HSE06 hybrid DFT run on Nb1 Ru6 Si4 W1 (I4/mmm), under uniaxial strain of +1% in the [001] direction, other dimensions fixed finished: calculated band gap = 0.00 eV
HSE12 run on HgZn3Se3Te (R3m) finished: calculated band gap = 1.36 eV
GGA-PBEsol run on Mo5 N3 W1 (P3m1) finished: calculated band gap = 0.00 eV
HSEsol run on C2 Cr1 Mo1 V1 W1 (P4mm) finished: calculated band gap = 0.00 eV
HISS run on Hf1 Mo1 Pt1 Ti1 (I4/mmm) finished: calculated band gap = 0.00 eV
optPBE-vdW run on Ti2MoGe2Si4 (C222) finished: calculated band gap = 0.00 eV
HSE06 hybrid DFT run on Cu1 N1 Sr2 Zn1 (P4/mmm) finished: calculated band gap = 0.00 eV
LDA (VWN) run on cubic Hf3N4 (I-43d) finished: calculated band gap = 0.89 eV [experiment: band gap 1.8 eV (cubic Th3P4 type, nearly direct; spectroscopy combined with theory, soft X-ray spectroscopy)]
HSE06 hybrid DFT run on C5 Hf1 Si2 W2 (P3m1) finished: calculated band gap = 0.00 eV
HSE06 hybrid DFT run on C1 Ge3 Sn2 (Imm2) finished: calculated band gap = 0.00 eV
HSE12 run on Ge5 Pb2 Sn1 (R3m) finished: calculated band gap = 0.00 eV
B1WC run on As1 N1 O1 (Cc) finished: calculated band gap = 3.97 eV
PBEsol+SOC run on Ag1 Al1 Sr2 (Fm-3m) finished: calculated band gap = 0.00 eV
GW (G0W0 from r²SCAN) run on Al3 Ga1 N4 (P-43m), ε_biax = +0.75% in the (001) plane finished: calculated band gap = 4.93 eV [experiment: Al0.75Ga0.25N (alloy, wurtzite, P63mc): band gap 5.25 eV (film, 300 K, deep-UV photoluminescence)]
HISS+SOC run on Pb1 Se1 Sn1 Te1 (P2_1/m), strained +3.6% in shear between [100] and [010] finished: calculated band gap = 0.61 eV
revM11 run on CdZn4Se5 (R3m), -2.25% biaxial strain in the (0001) plane, other dimensions held (remark: doubtful: the k-mesh, or the interpolation on it, may be too coarse) finished: calculated band gap = 7.82 eV [experiment: Cd0.2Zn0.8Se (alloy, zincblende, F-43m): band gap 2.37 eV (film, 300 K, spectroscopic ellipsometry)]